Computed values

| Crystal | Symmetry | Case | Theory | Remark | Highest zone-center phonon frequency [cm⁻¹] | expt. |
|---|---|---|---|---|---|---|
| Mo₂PtRh | Pmmm, No. 47 | - | PET-MAD-S 1.6 (machine-learned potential) | without LO-TO splitting | 224 | - |
| NaInO₂ (sodium indate) | P6₃/mmc, No. 194 | - | DFT-PBEsol | without LO-TO splitting | 509 | - |
| CMo₂Zn | P6̄m2, No. 187 | - | DFT-PBEsol | without LO-TO splitting | 659 | - |
| BiPtTe | Pmn2₁, No. 31 | - | DFT-r2SCAN | without LO-TO splitting | 159 | - |
| Al₃As₇Ga₂In₂ | R3m, No. 160 | - | DFT-r2SCAN | without LO-TO splitting | 382 | - |
| As₂O₆Sr | C2/m, No. 12 | on the lattice of SrV2O6 | DFT-r2SCAN | without LO-TO splitting | 798 | - |
| BaO₈SSeSr | P3m1, No. 156 | +1% biaxial strain in the (10-10) plane, other dimensions held | DFT-r2SCAN | without LO-TO splitting | 1156 | - |
| GeTe | Pmn21 | - | DFT (LDA) | doubtful; without LO-TO splitting | 128 | GeTe (rhombohedral ferroelectric, R3m): highest zone-centre phonon 127 cm⁻¹ (Raman scattering) |
| IrSc₂ | I4/mmm, No. 139 | - | optPBE-vdW | without LO-TO splitting | 260 | - |
| rhombohedral barium bismuthate | R3̄, No. 148 | +2.25% biaxial strain in the (11-20) plane | PET-MAD-S 1.6 (machine-learned potential) | doubtful: the cells may differ in a second way, such as a distortion that only some of them made, so their differences needn't come from the stated change; without LO-TO splitting | 525 | unstrained BaBiO3 (breathing-distorted perovskite, C2/m): highest zone-centre phonon 565 cm⁻¹ (Raman scattering) |
| GeZn₂ | Fm3̄m, No. 225 | - | DFT-PBEsol | without LO-TO splitting | 168 | - |
| BCo₂GeY | I4mm, No. 107 | - | DFT-PBEsol | without LO-TO splitting | 506 | - |